Computed values

| Crystal | Symmetry | Case | Functional | Result | observed |
|---|---|---|---|---|---|
| TaSbV2O10 | Pm, monoclinic | - | DFT-PBE | mean distance d_avg of the 6 nearest atoms from the Sb site 1.990 Å | - |
| H4SnN2F2 | C2/m, monoclinic | +0.75% [001]/[010] shear strain | rev-vdW-DF2 | CBM effective mass 0.41 m0 | - |
| Sn | Ia-3 | - | DFT-PBE | energy difference ΔE with respect to the P63/mmc phase 76.69 meV per atom | - |
| cubic double perovskite Ba2BiTaO6 | - | - | GW (G0W0@PBE) | calculated minimum direct band gap 3.594 eV | Ba2BiTaO6 (R-3): band gap = 3.2 eV (film, 40 nm, optical absorption) |
| TaReS4 | P-6m2, hexagonal | - | DFT-r2SCAN | density of states within about 0.2 eV of the Fermi energy 0.677 states/eV per atom | - |
| NbTaSi2 | Cmmm, orthorhombic | - | PET-MAD-S 1.6 (machine-learned potential) | cell volume per atom 15.8 Å3/atom | - |
| hexagonal NiSe | P6_3/mmc, hexagonal | - | PET-OMat-S (machine-learned potential) | cell volume per atom 15.4 Å3/atom | volume = 15.51 Å³/atom (diffraction) |
| NbTaAl6 | C2/m, monoclinic | (001)-plane biaxial strain: +1% | PET-OMat-S (machine-learned potential) | cell volume per atom 16.2 Å3/atom | - |